Simulation summary

Task: estimate the r²SCAN result for Al4BaCaO8 (#6).
Answer: energy at which optical absorption first reaches 10 per micrometre 5.759 eV, reflectance at 589 nm 8.391 %, refractive index at 589 nm 1.816, optical constant k at λ = 589 nm 0.000, refractive index at 193 nm 2.114 and optical constant k at λ = 193 nm 0.283

Task: estimate the r²SCAN result for Cu2LuO2ScSe2 (#99) (uniaxial [110] strain of -1.5%).
Answer: energy at which optical absorption first reaches 10 per micrometre 2.335 eV, reflectance at 589 nm 29.19 %, refractive index at 589 nm 3.342, optical constant k at λ = 589 nm 0.162, refractive index at 193 nm 2.495 and optical constant k at λ = 193 nm 2.119

Q: What does r²SCAN give for BaAl2HfO6 (R-3)?
A: The energy at which optical absorption first reaches 10 per micrometre is 6.029 eV, the reflectance at 589 nm is 8.206 %, the refractive index at 589 nm is 1.803, the optical constant k at λ = 589 nm is 0.000, the refractive index at 193 nm is 2.278 and the optical constant k at λ = 193 nm is 0.368.

Q: What does r²SCAN give for FeSi-type GeRu (uniaxial ε_[001] = +1.5%, ε⊥ = 0)?
A: The energy at which optical absorption first reaches 10 per micrometre is 0.791 eV, the reflectance at 589 nm is 54.45 %, the refractive index at 589 nm is 5.002, the optical constant k at λ = 589 nm is 2.811, the refractive index at 193 nm is 2.620 and the optical constant k at λ = 193 nm is 2.777.

Q: What does PBEsol give for O6SnY2Zn (#12) (pressure: 7.5 GPa)?
A: The energy at which optical absorption first reaches 10 per micrometre is 4.594 eV, the reflectance at 589 nm is 14.47 %, the refractive index at 589 nm is 2.228, the optical constant k at λ = 589 nm is 0.000, the refractive index at 193 nm is 2.710 and the optical constant k at λ = 193 nm is 1.008.

In the lab, SnS2 (P-3m1) at ambient pressure shows a refractive index of 2.85 (in the basal plane).
Q: What does TASK give for 4H-tin(IV) sulfide (#186) (pressure: 6 GPa)?
A: The energy at which optical absorption first reaches 10 per micrometre is 2.962 eV, the reflectance at 589 nm is 24.03 %, the refractive index at 589 nm is 2.923, the optical constant k at λ = 589 nm is 0.002, the refractive index at 193 nm is 3.203 and the optical constant k at λ = 193 nm is 1.604.

Task: estimate the HSE06+D3(BJ) result for sulphur trioxide (#14) (+3% isotropic strain within the (001) plane).
Answer: energy at which optical absorption first reaches 10 per micrometre 8.276 eV, reflectance at 589 nm 5.539 %, refractive index at 589 nm 1.616, optical constant k at λ = 589 nm 0.000, refractive index at 193 nm 1.786 and optical constant k at λ = 193 nm 0.000

Q: What does DD-PBE0 give for AlH5Na2 (#123)?
A: The energy at which optical absorption first reaches 10 per micrometre is 7.322 eV, the reflectance at 589 nm is 5.562 %, the refractive index at 589 nm is 1.617, the optical constant k at λ = 589 nm is 0.000, the refractive index at 193 nm is 1.992 and the optical constant k at λ = 193 nm is 0.019.

Task: estimate the GW (G0W0@r2SCAN) result for BaCu2Se2 (Pnma) (-1.5% biaxial strain in the (001) plane).
Answer: energy at which optical absorption first reaches 10 per micrometre 2.149 eV, reflectance at 589 nm 30.75 %, refractive index at 589 nm 3.430, optical constant k at λ = 589 nm 0.431, refractive index at 193 nm 2.398 and optical constant k at λ = 193 nm 1.668

Task: estimate the r²SCAN result for Hf2O8Pb2Zr (#12) (pressure: 20 GPa).
Answer: energy at which optical absorption first reaches 10 per micrometre 4.124 eV, reflectance at 589 nm 15.60 %, refractive index at 589 nm 2.306, optical constant k at λ = 589 nm 0.000, refractive index at 193 nm 2.727 and optical constant k at λ = 193 nm 1.056

Q: What does HSEsol give for trifluorophosphine (#40)?
A: The energy at which optical absorption first reaches 10 per micrometre is 7.538 eV and the optical constant k at λ = 589 nm is 0.000.

Task: estimate the r²SCAN result for AuGa2PSe2 (#119) (cell parameters taken from AgGa2PSe2).
Answer: energy at which optical absorption first reaches 10 per micrometre 1.474 eV, reflectance at 589 nm 29.46 %, refractive index at 589 nm 3.243, optical constant k at λ = 589 nm 0.621, refractive index at 193 nm 2.284 and optical constant k at λ = 193 nm 2.219

Q: What does PBEsol give for BeCd2Te3 (Cmc21) (on the lattice of BeHg2Te3)?
A: The energy at which optical absorption first reaches 10 per micrometre is 2.505 eV, the reflectance at 589 nm is 31.11 %, the refractive index at 589 nm is 3.508, the optical constant k at λ = 589 nm is 0.213, the refractive index at 193 nm is 1.228 and the optical constant k at λ = 193 nm is 2.295.

Task: estimate the r²SCAN result for Cu2B2S3Se (Pc) (-1.5% uniaxial strain along [100]).
Answer: energy at which optical absorption first reaches 10 per micrometre 3.040 eV, reflectance at 589 nm 26.76 %, refractive index at 589 nm 3.144, optical constant k at λ = 589 nm 0.002, refractive index at 193 nm 2.556 and optical constant k at λ = 193 nm 1.188

Q: What does HSE06 give for Rb2PbCd2Se4 (C2/m)?
A: The energy at which optical absorption first reaches 10 per micrometre is 3.155 eV, the reflectance at 589 nm is 20.44 %, the refractive index at 589 nm is 2.650, the optical constant k at λ = 589 nm is 0.000, the refractive index at 193 nm is 1.818 and the optical constant k at λ = 193 nm is 1.563.

Task: estimate the evGW0@r2SCAN result for Si2PN3 (P21) (on the lattice of Ge2PN3).
Answer: energy at which optical absorption first reaches 10 per micrometre 3.389 eV, reflectance at 589 nm 21.70 %, refractive index at 589 nm 2.744, optical constant k at λ = 589 nm 0.000, refractive index at 193 nm 2.515 and optical constant k at λ = 193 nm 1.633

Experiment gives MoSi2 (I4/mmm) a refractive index of 4.752 (in the basal plane).
Q: What does PBEsol give for β-MoSi2 (P6422)?
A: The energy at which optical absorption first reaches 10 per micrometre is 1.235 eV, the reflectance at 589 nm is 52.63 %, the refractive index at 589 nm is 4.713, the optical constant k at λ = 589 nm is 2.676, the refractive index at 193 nm is 2.123 and the optical constant k at λ = 193 nm is 3.565.

Task: estimate the r²SCAN result for AgBaHfKS4 (#112).
Answer: energy at which optical absorption first reaches 10 per micrometre 3.166 eV, reflectance at 589 nm 18.87 %, refractive index at 589 nm 2.533, optical constant k at λ = 589 nm 0.078, refractive index at 193 nm 1.972 and optical constant k at λ = 193 nm 1.317

Measurements on MgO (Fm-3m) find a refractive index of 1.732 (powder, at 589 nm, grain immersion).
Task: estimate the r²SCAN result for magnesia (#160).
Answer: energy at which optical absorption first reaches 10 per micrometre 4.995 eV, reflectance at 589 nm 6.413 %, refractive index at 589 nm 1.678, optical constant k at λ = 589 nm 0.000, refractive index at 193 nm 1.863 and optical constant k at λ = 193 nm 0.307

Task: estimate the PBEsol result for Li6PO5Cl (F-43m).
Answer: energy at which optical absorption first reaches 10 per micrometre 6.521 eV, reflectance at 589 nm 7.171 %, refractive index at 589 nm 1.731, optical constant k at λ = 589 nm 0.000, refractive index at 193 nm 2.173 and optical constant k at λ = 193 nm 0.135

Task: estimate the HSE06 result for Cd2CuGaTe4 (#31).
Answer: energy at which optical absorption first reaches 10 per micrometre 2.370 eV, reflectance at 589 nm 27.64 %, refractive index at 589 nm 3.183, refractive index at 193 nm 1.805 and optical constant k at λ = 193 nm 2.250

Task: estimate the mBJ result for AlGa2N2P (#44) (+1% isotropic strain within the (010) plane).
Answer: energy at which optical absorption first reaches 10 per micrometre 3.792 eV, reflectance at 589 nm 19.33 %, refractive index at 589 nm 2.569, optical constant k at λ = 589 nm 0.014, refractive index at 193 nm 2.665 and optical constant k at λ = 193 nm 1.675

Task: estimate the MGGAC result for As4Se2S3 (C2/c) (-2.4% uniaxial strain along [100]).
Answer: energy at which optical absorption first reaches 10 per micrometre 2.291 eV, reflectance at 589 nm 30.37 %, refractive index at 589 nm 3.413, refractive index at 193 nm 2.078 and optical constant k at λ = 193 nm 1.775

Task: estimate the HSE06 result for trirutile O6Ta2V (+1% isotropic strain within the (001) plane) (remark: not the ground state).
Answer: energy at which optical absorption first reaches 10 per micrometre 1.670 eV, reflectance at 589 nm 26.03 %, refractive index at 589 nm 2.659, optical constant k at λ = 589 nm 0.995, refractive index at 193 nm 2.385 and optical constant k at λ = 193 nm 1.171